Simulation summary

At the PBEsol level, Mn2AlBi (No. 31) (remark: doubtful: it includes the strain energy of another functional's geometry) shows an enthalpy of formation of 0.25 eV/atom.
According to r2SCAN, Hf2TiNbN4 (No. 10) has an a-axis length of 5.395 Å, a b-axis lattice constant of 3.136 Å, a c of 5.456 Å, a mass density of 10.57 g/cm³ and an avg. NN distance r_NN of 2.202 Å.
At the PET-OMat-S (machine-learned potential) level, copper dialuminide (No. 139) shows an elastic constant C11 of 143.1 GPa, an elastic constant C12 of 97.68 GPa, an elastic constant C13 of 60.57 GPa, an elastic constant C33 of 171.4 GPa and an elastic constant C44 of -6.08 GPa.
At the PET-OMat-S (machine-learned potential) level, ZrPt2NiGe4 (No. 6) shows an atomic volume of 17.1 A^3/atom.
Measurements on RbAu (Pm-3m) find a volume of 34.64 Å³/atom (diffraction). According to PBE, rubidium auride (No. 221) has an atomic volume of 35.8 A^3/atom.
According to r2SCAN, Mn3PbSO8 (Fdd2) has a magnetic moment of 0.00 μB/atom.
According to PBE, zinc blende SiGe (No. 216) has a G_Hill of 54.78 GPa, a Young's modulus (Voigt–Reuss–Hill average) of 131.8 GPa, an elastic constant C11 of 129.0 GPa, an elastic constant C12 of 46.48 GPa and an elastic constant C44 of 66.21 GPa.
At the PBE+U level, CoInF5 (No. 63) shows an enthalpy of formation of -2.53 eV/atom.